## HfTiGe2 (Cmmm, no. 65)
r2SCAN+rVV10 results
density of states within about 0.2 eV of the Fermi energy: 0.415 states/eV per atom
average Fermi velocity: 4.246 10⁵ m/s

## Ca3ZrSn2O9 (Cmmm, no. 65)
MACE-MPA-0 (machine-learned potential) results
lowest ω_opt(Γ) (< 0 if imaginary): -179.6 1/cm

## Ga3As2N, sheet
r2SCAN results
ionization energy: 4.93 eV

## HfSi5Ge6 (Cm)
SevenNet-l3i5 (machine-learned potential) results
V/N: 21.4 A^3/atom

## Pb2HfSnO6 (I4mm)
LDA results
theoretical band gap: 2.33 eV

## HfZr3O8 (P-42m, no. 111)
PBEsol results
low-frequency dielectric constant: 54.1

## La2Co3 (Cmce, no. 64), +0.8% uniaxial strain along [001]
PET-OMat-S (machine-learned potential) results
V/N: 19.1 A^3/atom
expt.: unstrained La2Co3 (Cmce): volume = 19.59 Å³/atom (diffraction)

## Sb2O5 (P21/c)
r2SCAN results
electron effective mass m*: 0.25 m₀

## PdNiSi4 (R-3m, no. 166)
MACE-MPA-0 (machine-learned potential) results
remark: doubtful: it relaxed to a cell whose proportions differ from the given one's by over 8%; without LO-TO splitting
highest-frequency Γ mode without LO–TO splitting: 307 1/cm

## α-CsCl (Pm-3m), -0.75% biaxial strain in the (001) plane
AM05 results
theoretical band gap: 5.40 eV
expt.: unstrained CsCl (Pm-3m): band gap = 8.4 eV (approximate, exciton absorption not clearly separated, optical absorption)

## AgGa2 (P4/mmm)
PET-OMat-S (machine-learned potential) results
lowest ω_opt(Γ) (< 0 if imaginary): 40.09 1/cm

## lithium borocarbide (P63/mmc, no. 194)
HSE06 results
theoretical band gap: 1.60 eV

## Sn2CO6 (C222)
PBEsol results
density ρ: 3.888 g/cm^3
average nearest-neighbour interatomic distance: 1.630 Å
unit-cell edge length a: 5.393 Å
unit cell dimension b: 9.056 Å
c-axis length: 6.042 Å
average distance from the Sn site to its 4 nearest neighbors: 1.934 Å

## L12 ZrIr3 (Pm-3m)
r2SCAN+SOC results
C44: 209.6 GPa
ν (Hill average): 0.263
longitudinal sound speed in the polycrystalline material: 5.306 km/s
transverse elastic wave velocity in the polycrystal: 3.010 km/s
Debye temperature derived from elastic moduli: 399.9 K

## wurtzite SiGe, +2.4% uniaxial strain along [11-20]
PBEsol results
strain averaged over the two transverse directions: -0.468 %

## ZrSnTe4, freestanding sheet, +0.8% biaxial strain in its plane
PBEsol results
average nearest-neighbour interatomic distance: 2.898 Å
separation of the outermost nuclei along the surface normal: 3.545 Å
minimum first-shell distance around Te: 2.888 Å
longest Te bond length in the first coordination shell: 3.025 Å

## PbZr3O4F6 (Fm-3m), -1.5% biaxial strain in the (001) plane
CHGNet 0.3.0 (machine-learned potential) results
V/N: 12.0 A^3/atom

## RbZn4As3 (P4/mmm, no. 123), -0.8% uniaxial strain along [110]
rev-vdW-DF2 results
energy difference ΔE with respect to the unstrained lattice: 0.170 meV per atom
applied uniaxial stress (σ > 0 for tension): -0.312 GPa

## lithium gallium oxide (Pna21, no. 33), +1% biaxial strain in the (010) plane
PBE results
unit-cell edge length a: 5.517 Å
unit cell dimension b: 6.386 Å
c-axis length: 5.137 Å
density ρ: 3.988 g/cm^3
average nearest-neighbour interatomic distance: 1.904 Å
minimum first-shell distance around Li: 1.989 Å
expt.: LiGaO2 (beta, orthorhombic, Pna21): a = 5.406, b = 6.38, c = 5.013 Å (Pna2_1 setting, X-ray powder diffraction, on the paper's own axes); unstrained LiGaO2 (orthorhombic, class 2mm, Pna21): density = 4.19 g/cm³

## titanium orthosilicate (Cmmm, no. 65), +0.8% biaxial strain in the (001) plane
PBE results
lowest ω_opt(Γ) (< 0 if imaginary): -63.21 1/cm

## PbSiC2 (P-4m2, no. 115)
HSE06+D3(BJ) results
theoretical minimum vertical band gap: 2.066 eV

## DyCr4Al8 (I4/mmm, no. 139)
PBE results
V/N: 15.5 A^3/atom

## La2SSe2 (P-6m2, no. 187)
PBE results
unit-cell edge length a: 4.635 Å
c-axis length: 9.438 Å
density ρ: 4.425 g/cm^3
average nearest-neighbour interatomic distance: 2.923 Å
minimum first-shell distance around La: 2.676 Å
longest La bond length in the first coordination shell: 3.149 Å

## InGaP2 (P3m1, no. 156), -1.6% biaxial strain in the (0001) plane
PBE results
remark: without LO-TO splitting
highest-frequency Γ mode without LO–TO splitting: 345 1/cm
expt.: unstrained InGaP2 (alloy, F-43m): highest zone-centre phonon = 372 cm⁻¹ (infrared transmission)